Computed values

Task: estimate the HSEsol result for ordered Cs0.8Rb0.2Br (P4/mmm, no. 123).
Answer: computed band gap 5.53 eV

Q: What does DD-r2SCANH with spin-orbit coupling give for Li2PdTeO6 (R3)?
A: The computed band gap is 4.29 eV.

Q: What does an optimally tuned hybrid with spin-orbit coupling give for B1 AgCl?
A: The computed band gap is 3.63 eV.
In experiments on it, the band gap is 3.25 eV.

Q: What does r2SCANh give for Ba2BN2H (Cmcm, no. 63)?
A: The computed band gap is 2.75 eV.

Task: estimate the r2SCAN+D3 result for Cu6I5Br (P3m1, no. 156).
Answer: computed band gap 1.71 eV

Q: What does HSE06 give for K2NaAlBi2 (Ibam, no. 72)?
A: The computed band gap is 1.10 eV.

Q: What does PBE give for NpRu (Pm-3m, no. 221)?
A: The computed band gap is 0.00 eV.

Q: What does r2SCAN give for NbWMo (Fmm2, no. 42)?
A: The computed band gap is 0.00 eV.

Q: What does HSE06 give for Zn3Sn3As2P4 (Cm, no. 8)?
A: The computed band gap is 0.22 eV.

Q: What does r2SCAN+U+rVV10 give for MoBr2Cl (C2/c, no. 15)?
A: The computed band gap is 1.58 eV.

Task: estimate the r2SCAN result for Ni2As (P-62m, no. 189).
Answer: computed band gap 0.00 eV

Q: What does r2SCAN+rVV10 give for Ba3In2S5Cl2 (I4/mmm)?
A: The computed band gap is 0.00 eV.